First-principles data

VCu2RbS4 [Ama2, No. 40] by LAK → lattice parameter a 7.513 Å, length of lattice vector b 18.380 Å, unit-cell edge length c 5.469 Å [observed: a = 7.382, b = 18.187, c = 5.413 Å (293 K, diffraction, on the paper's own axes)]
theta-Al13Fe4 by r2SCAN+rVV10 → spin magnetic moment μS on the iron atom 0.94 μB
Zr2Ga [I4/mcm] by HSE06+D3 → atomic volume 19.3 Å^3/atom [observed: volume = 20.39 Å³/atom (diffraction)]
RbInS2 [C2/c] by optB86b-vdW → formation energy -1.02 eV per atom
α-arsenic tritelluride by LAK → shear modulus of a randomly oriented polycrystal 9.81 GPa, polycrystalline Young's modulus E 24.9 GPa, effective isotropic Poisson ratio 0.271, elastic stiffness coefficient c11 24.7 GPa, elastic stiffness coefficient c12 7.8 GPa, elastic stiffness coefficient c13 8.6 GPa
HgGdCsSe3 [Cmcm, No. 63] by r2SCAN+rVV10 → cohesion energy 3.77 eV per atom
Lu7CsSe11 [Cmce, No. 64] by optB86b-vdW → lattice parameter a 15.843 Å, length of lattice vector b 13.837 Å, unit-cell edge length c 19.484 Å [observed: a = 15.849, b = 13.858, c = 19.509 Å (293 K, diffraction, on the paper's own axes)]
orthorhombic CsPbBr3 [Pnma] by revTPSS → theoretical lowest direct bandgap 2.18 eV
ferroelectric lithium niobate [R3c, No. 161] by vdW-DF2 → lattice parameter a 5.236 Å, unit-cell edge length c 14.222 Å [observed: a = 5.15, c = 13.865 Å (diffraction)]
boron carbide [Cm, No. 8], geometry: r2SCAN by CAM-B3LYP → theoretical lowest direct bandgap 7.06 eV [observed: B4C (rhombohedral, R-3m): band gap = 2.1 eV (298 K, listed as direct)]
CoGa2O4 [Imma] by PBE+U → ε(0) 12.0 [observed: CoGa2O4 (spinel, Fd-3m): static permittivity = 9.2 (single crystal, 0.2-9.2 GHz)]
barium azide [P21/m, No. 11] by r2SCAN0 → high-frequency dielectric constant ε∞ 2.82
Heusler SnVNi2 [Fm-3m, No. 225] by optB88-vdW → spin magnetic moment μS on the vanadium atom 1.09 μB
dimorphite (tetraarsenic trisulfide) by LDA → lattice parameter a 8.682 Å, length of lattice vector b 7.683 Å, unit-cell edge length c 9.800 Å [observed: a = 11.21, b = 9.9, c = 6.58 Å (diffraction, on the paper's own axes)]
cubic perovskite potassium zinc fluoride by rev-vdW-DF2 → lattice parameter a 4.081 Å [observed: a = 4.056 Å]
rock-salt NaF [Fm-3m], on the r2SCAN structure by r2SCAN with independent particles and r2SCAN's gap, at long wavelengths → real part of the refractive index 1.35, Δn 0.000 [observed: refractive index = 1.327 (298 K)]
beta-potassium chromate by rVV10 (remark: without LO-TO splitting) → maximum zone-center phonon frequency (no LO-TO splitting) 928 cm^-1
half-Heusler yttrium platinum antimonide by r2SCAN+D3 → lattice parameter a 6.551 Å [observed: a = 6.538 Å (polycrystal, powder X-ray diffraction at room temperature)]
V2GeC [P63/mmc, No. 194] by MS2 → bulk modulus K 203 GPa [observed: bulk modulus = 165 GPa (MAX phase)]
perovskite OsNaO3 by SCAN → elastic stiffness coefficient c33 276 GPa, elastic stiffness coefficient c44 74.1 GPa, elastic stiffness coefficient c66 81.6 GPa
tetragonal spinel lithium zinc niobate [P4322, No. 95] by r2SCAN0 → theoretical lowest direct bandgap 5.96 eV
mercury(I) sulfate [P2/c, No. 13] by HSE → atomic volume 17.7 Å^3/atom [observed: volume = 16.61 Å³/atom (diffraction)]
BiTl2P2S7 [C2/c, No. 15] by r2SCAN+D4 → atomic volume 25.9 Å^3/atom [observed: volume = 25.30 Å³/atom (175 K, diffraction)]
monoclinic zinc diarsenide by HSEsol → theoretical band gap Eg 0.88 eV [observed: band gap = 0.98 eV (300 K, exciton line in transmission plus binding energy)]